First-principles data

When Ge-site Ga (Ga_Ge) in Ru₄GeSi₃ (No. 146) (substitution level 1/4) is calculated with PBE, the theoretical E_gap (HOMO-LUMO) is 0.000 eV.
When Mg-site Ag (Ag_Mg) in MgSiO₃ (No. 12) (substitution level 1/6) is calculated with PBE, the a-axis lattice constant is 10.93 Å, the b is 2.825 Å, the c lattice constant is 6.472 Å, the doped-site bond distance d_avg, averaged over the 6 nearest neighbours is 2.267 Å and the per-atom volume change ΔV/V0 is 2.980 %.
When a ThCoSi₃(100) slab (No. 107) (film thickness 10.3 Å) is calculated with PBEsol, the D(E) averaged from about 0.2 eV below to about 0.2 eV above EF is 0.420 states/eV per atom.
When a slab model of the (110) surface of K (about 11 Å thick, with cesium in place of the outermost potassium) is calculated with PBE, the average nearest-neighbour interatomic distance is 4.539 Å, the out-of-plane distance between the outermost atoms is 8.531 Å and the distance from a substituent to the closest unsubstituted atom of the slab is 5.006 Å.
We ran PBEsol on a FeGa₃(001) slab (No. 136) (film thickness 13.2 Å) (remark: doubtful) and found that its E_vac − EF is 4.55 eV.
When TaNb₂ (No. 69) is calculated with PBEsol, the D(E) averaged from about 0.2 eV below to about 0.2 eV above EF is 1.457 states/eV per atom and the ⟨vF⟩ is 4.657 10⁵ m/s.
When a Nb₅Se₂S₂(001) slab (No. 12) (film thickness 13.8 Å) is calculated with PBEsol, the theoretical energy band gap is 0.00 eV.
We ran PBEsol on a VMo₂GeSi₅(010) slab (No. 8) (film thickness 6.8 Å) and found that its average nearest-neighbour interatomic distance is 2.541 Å, its separation of the film's two opposite outermost atomic planes is 4.860 Å and its closest atom–atom distance is 2.491 Å.
We ran HSE06@PBE on WMo₃S₈ (No. 25) and found that its theoretical largest energy gap near the Fermi level is 1.294 eV and its theoretical E_gap (HOMO-LUMO) is 1.294 eV.
When BaSnO3 (Imma) is calculated with rigid-ion Morse (force field), the volume per atom is 14.0 Å3/atom. When BaSnO3 (Pm-3m) is measured, the volume is 13.87 Å³/atom (diffraction).
We ran HSE06@PBE on Rb3AgAu2C6N6 (P-1) and found that its theoretical energy band gap is 4.37 eV.
When a BAlN₂(010) slab (No. 31) (film thickness 10.1 Å) is calculated with PBEsol, the valence band maximum below the vacuum level is 4.69 eV.